Computed values

| compound | space group | observed | method | shear modulus μ [GPa] | Young's modulus [GPa] | Poisson's ratio | D$_{calc}$ [g/cm³] | K [GPa] | Ranganathan–Ostoja-Starzewski anisotropy index |
|---|---|---|---|---|---|---|---|---|---|
| ZrAuSn2 | P4/nmm | - | DFT-r2SCAN | 43.5 | 114 | 0.31 | 10.1 | 102 | 0.20 |
| Sr2Zn5Si3 | P4mm | - | DFT-r2SCAN | 50.0 | 121 | 0.21 | 5.10 | 69.6 | 0.06 |
| ordered Hf$_{0.75}$Zr$_{0.25}$Co | R-3m | - | DFT-r2SCAN | 80.6 | 204 | 0.27 | 11.1 | 147 | 0.01 |
| VTaO$_{5}$ | P4/n | - | DFT-r2SCAN | 56.4 | 125 | 0.10 | 5.70 | 51.5 | 0.48 |
| ZnP$_{2}$S$_{6}$ | C2/c | - | DFT-r2SCAN | 19.7 | 48.1 | 0.22 | 2.67 | 28.1 | 0.86 |
| Ag$_{5}$Pd$_{2}$Sr$_{4}$ | P2/m | - | DFT-r2SCAN | 16.6 | 44.2 | 0.33 | 6.44 | 42.7 | 1.0 |
| Au$_{3}$Tb$_{3}$Sb$_{4}$ | I-43d | - | DFT-r2SCAN | 43.8 | 113 | 0.29 | 10.6 | 87.8 | 0.00 |
| Y2Au3Si2 | C2/m | - | DFT-r2SCAN | 49.7 | 130 | 0.31 | 10.1 | 114 | 0.18 |
| Ag2CuGeSe4 | I-4 | - | DFT-r2SCAN | 13.5 | 37.6 | 0.39 | 5.78 | 59.1 | 1.4 |
| Pd$_{2}$Ni$_{2}$Ti$_{2}$HfAs$_{4}$ | Pm | - | DFT-r2SCAN | 64.4 | 168 | 0.31 | 8.52 | 143 | 0.12 |
| Bi$_{4}$Sc$_{3}$Ca$_{2}$ | P2$_{1}$/c | - | r2SCAN+rVV10 | 31.5 | 79.4 | 0.26 | 7.07 | 54.3 | 0.21 |
| AlCuPtMg$_{3}$Y$_{3}$ | P-6 | - | DFT-r2SCAN | 29.6 | 77.4 | 0.31 | 5.19 | 66.8 | 1.4 |
| CrAl$_{2}$F$_{9}$ | P-3m1 | - | r2SCAN+U | 73.0 | 185 | 0.27 | 3.11 | 132 | 1.8 |
| MgSc$_{3}$N | P2$_{1}$/m | - | DFT-r2SCAN | 43.3 | 108 | 0.25 | 3.00 | 71.7 | 2.2 |
| Sn$_{2}$Ca$_{5}$As$_{6}$ | Pbam | - | r2SCAN+rVV10 | 20.7 | 54.6 | 0.32 | 4.46 | 50.2 | 4.1 |
| CoSc$_{3}$P$_{2}$ | Pnma | - | DFT-r2SCAN | 72.8 | 181 | 0.24 | 4.23 | 114 | 0.14 |
| TiMo3Mn2B4 | Amm2 | - | DFT-r2SCAN | 185 | 445 | 0.20 | 7.62 | 249 | 0.21 |
| CuNi$_{5}$Mg$_{2}$B$_{2}$ | P4/mbm | - | DFT-r2SCAN | 70.7 | 186 | 0.31 | 6.66 | 166 | 1.4 |
| NiSO4·H2O | C2/c | density = 3.357 g/cm³ (monoclinic, 293 K, X-ray density, powder X-ray diffraction), bulk modulus = 60 GPa (monoclinic kieserite type (alpha), high-pressure crystallography) | r2SCAN+U | 33.7 | 86.9 | 0.29 | 3.34 | 63.4 | 0.89 |
| C$_{12}$H$_{13}$BrO$_{3}$ | P2$_{1}$ | - | r2SCAN+rVV10 | 7.0 | 18.0 | 0.28 | 1.79 | 13.5 | 1.8 |
| Zn$_{5}$Ni$_{2}$Ca | Immm | - | DFT-r2SCAN | 27.9 | 73.8 | 0.32 | 6.28 | 67.4 | 0.54 |
| Sc$_{6}$As$_{2}$S | C2/m | - | DFT-r2SCAN | 52.1 | 129 | 0.24 | 4.10 | 81.0 | 0.90 |
| V$_{2}$AuAgS$_{4}$ | P-3m1 | - | DFT-r2SCAN | 40.6 | 104 | 0.28 | 6.41 | 66.5 | 3.5 |
| ordered Ga$_{0.5}$Al$_{0.5}$Bi | I-42d | - | r2SCAN+rVV10 | 25.5 | 64.3 | 0.26 | 6.73 | 45.4 | 0.52 |